Task: estimate the PET-OMat-S (machine-learned potential) result for Bi3Sb in Pm.
Answer: formation enthalpy 0.0 eV atom⁻¹

Task: estimate the DFT-PBE result for CaLaTi2O6 in Fm-3m (at 6 GPa).
Answer: DOS near EF (about ±0.2 eV) 0.253 states/eV per atom

Task: estimate the MACE-MPA-0+D3(BJ) (machine-learned potential) result for TaSbO5 in I4mm.
Answer: average volume per atom 19 Å³/atom

In the lab, MgGeN2 (Pna21) shows a band gap of 4.28 eV (film, optical transmittance).
Q: What does DFT (LDA) give for MgGeN2 in R-3m (+1% biaxial strain in the (0001) plane)?
A: The calculated Eg is 2.2 eV.

Experiment gives Mg0.5Zn0.5O (alloy) a band gap of 4.5 eV (film).
Q: What does DFT-r2SCAN give for MgZnO2 in P4mm (+0.75% uniaxial deformation along [001])?
A: The calculated Eg is 2.5 eV.

As measured, NaCl (cubic, Fm-3m) has a band gap of 8.8 eV.
Task: estimate the DFT-HSE06 result for common salt in P63/mmc.
Answer: calculated direct gap Eg,dir 6.055 eV

Experimentally, ScN (Fm-3m) has an electronic permittivity of 8.3 (film, spectroscopic ellipsometry) and a refractive index of 2.46.
Q: What does DFT-r2SCAN give for zinc-blende scandium(III) nitride?
A: The average ε∞ is 6.062, the long-wavelength index of refraction (isotropic average) is 2.462 and the birefringence (ne − no) is 0.000.

Q: What does vdW-DF-C09 give for InSb3Te6 in R3m (remark: doubtful)?
A: The DOS near EF (about ±0.2 eV) is 0.075 states/eV per atom.

Q: What does DFT-PBEsol give for ThSn2O6 in P-31m?
A: The average volume per atom is 14 Å³/atom.

Task: estimate the r²SCAN+rVV10 result for 1T-hafnium(IV) selenide in P-3m1.
Answer: average volume per atom 25 Å³/atom

Task: estimate the PBE+D3(BJ) result for CuSnO2 in Imma.
Answer: average volume per atom 17 Å³/atom

Q: What does DFT (LDA) give for a sheet of Cu2MoS4?
A: The calculated direct gap Eg,dir is 1.687 eV.

Task: estimate the DFT-PBE result for Mn6AlSi in Pm-3.
Answer: average volume per atom 11 Å³/atom

Q: What does PET-OMat-S (machine-learned potential) give for AuCd in P63/mmc?
A: The frequency of the lowest Γ-point optical mode (negative values denote imaginary frequencies) is 73.03 cm⁻¹.

Q: What does DFT-r2SCAN give for MnZnS2 in P-3m1 (remark: not the ground state)?
A: The magnetization M is 1.3 Bohr magnetons per atom.

Q: What does DFT-PBE give for GeSi5 in P3m1 (biaxially strained by -2% in the (0001) plane)?
A: The average volume per atom is 20 Å³/atom.

Q: What does r²SCAN+rVV10 give for Ga2TeSe in P63mc (-3% biaxial strain in the (0001) plane)?
A: The frequency of the lowest Γ-point optical mode (negative values denote imaginary frequencies) is 17.04 cm⁻¹.

Task: estimate the DFT-PBEsol result for SnGe in I-4m2 (at 4 GPa).
Answer: average volume per atom 21 Å³/atom

Experimentally, AlP (F-43m) has a smallest direct gap of 3.6 eV (cubic, 4.2 K, at Γ point).
Q: What does DFT-PBE give for zinc-blende AlP in F-43m?
A: The calculated direct gap Eg,dir is 3.249 eV.

Q: What does DFT-PBEsol give for 4H-Ag in P63/mmc?
A: The DOS near EF (about ±0.2 eV) is 0.273 states/eV per atom.

Task: estimate the DFT-PBEsol result for PdPtSTe in Pmm2.
Answer: calculated Eg 0.0 eV

Q: What does DFT-PBEsol give for MnFe2Pd4Co5 in Pmm2?
A: The DOS near EF (about ±0.4 eV) is 1.019 states/eV per atom, the spin polarization near the Fermi level is -34.91 % and the largest local magnetic moment (spin contribution) is 2.991 Bohr magnetons.

Q: What does HSEsol give for SnMgS2 in P4mm?
A: The calculated Eg is 1.1 eV.

Task: estimate the PET-OMat-S+D3(BJ) (machine-learned potential) result for In3GaO6 in R3.
Answer: average volume per atom 12 Å³/atom

Task: estimate the TPSS result for CoNb3S6 in P6322 (biaxially strained by +3% in the (0001) plane).
Answer: DOS near EF (about ±0.4 eV) 0.494 states/eV per atom

Task: estimate the DFT (LDA) result for a sheet of PdSeO3 (-1.5% biaxial strain in its plane).
Answer: electron affinity χ 4.4 eV

Q: What does DFT-PBE give for Ba2BiTaO6 in Pmm2 (remark: doubtful)?
A: The mh* (harmonic average over directions) is 1.019 m0.

Q: What does PBE+D3 give for In3GaSb4 in P-43m?
A: The formation enthalpy is -0.1 eV atom⁻¹.

Experiment gives unstrained Sn3SSe5 (alloy, P-3m1) an optical gap of 1.41 eV (300 K, piezoreflectance).
Q: What does HSE06@PBE give for Sn3SSe5 in P3m1 (biaxially strained by +1% in the (0001) plane)?
A: The calculated direct gap Eg,dir is 1.330 eV.

Task: estimate the MACE-MPA-0 (machine-learned potential) result for In5AlP6 in P-4m2 (remark: without LO-TO splitting).
Answer: highest Γ-point phonon frequency 386 cm⁻¹

Q: What does SevenNet-0 (machine-learned potential) give for Y3TlZnP4 in P-43m (+1.6% uniaxial strain along [111], other dimensions held)?
A: The strain energy Es is 1.201 meV atom⁻¹ and the longitudinal stress in uniaxial tension (+) or compression (−) is 0.809 GPa.

Task: estimate the MACE-MPA-0 (machine-learned potential) result for LiSbTe2 in P-3m1.
Answer: average volume per atom 29 Å³/atom